Computed values

Compound  Symmetry  Case  Functional  Remark  Result  measured
diamond (C)  -  -  PET-OMat-S (machine-learned potential)  doubtful: it includes the strain energy of another functional's geometry  relative total energy (P63/mmc phase taken as zero) 94.76 meV/atom  -
PtCu5  P2/m  -  MACE-MPA-0 (machine-learned potential)  -  VRH shear modulus G 54.11 GPa; E_Hill 144.8 GPa  -
SnGeSeTe  P4/mmm  -  PET-OMAD-S (machine-learned potential)  -  atomic volume 26.5 A^3/atom  -
PbCdSe2  R3m  -  PBEsol  -  atomic volume 32.9 A^3/atom  -
R-Nb2O5  -  -  PW91  -  atomic volume 14.7 A^3/atom  volume 14.64 Å³/atom (diffraction)
CaSnTi2O6  Pmm2  -  MACE-MPA-0 (machine-learned potential)  -  wavenumber of the lowest-lying optical phonon at the Brillouin zone centre (negative if imaginary) 100.9 cm-1  -
V3W2C5  I-4m2  -  PET-MAD-S 1.6 (machine-learned potential)  -  atomic volume 12.0 A^3/atom  -
TaLaBa2O6  Pmm2  -  LDA  -  calculated energy band gap 2.82 eV  -
ScLaO3  P-3m1  -  PBEsol  without LO-TO splitting  maximum zone-center phonon frequency (no LO-TO splitting) 623 cm-1  -
tetragonal ZrO2  -  +0.75% (110) biaxial strain  GW (G₀W₀@PBE)  -  calculated energy band gap 5.48 eV  unstrained ZrO2 (tetragonal, P42/nmc): band gap 5.8 eV
SnTi2ZrS8  C2/m  under uniaxial strain of -1.5% in the [100] direction  PBE+D3(BJ)  -  mean density of states in a window of roughly ±0.4 eV centred on EF 0.160 states/eV per atom; strain energy per atom 0.732 meV/atom; uniaxial stress σ (positive in tension) -0.668 GPa  -
W4SSe7  P3m1  -2.4% (0001) biaxial strain  PBE+D3(BJ)  -  strain perpendicular to the (0001) plane 0.930 %  -